- hexagonal InFeO3 (space group P63/mmc), under 9 GPa pressure: r²SCAN (remark: not the ground state) lattice parameter a 3.311 Å, unit cell dimension c 11.97 Å, ρ 6.389 g/cm3, average distance from each atom to its closest neighbor 1.986 Å, minimum first-shell coordination distance d_min of Fe 1.912 Å, longest Fe bond length in the first coordination shell 1.970 Å; vs experiment: InFeO3 (P63/mmc) at ambient pressure: a = 3.326, c = 12.191 Å (298 K, synchrotron X-ray powder diffraction)
- SrCuIn2Ge (space group I4mm): GGA-PBEsol B0 60 GPa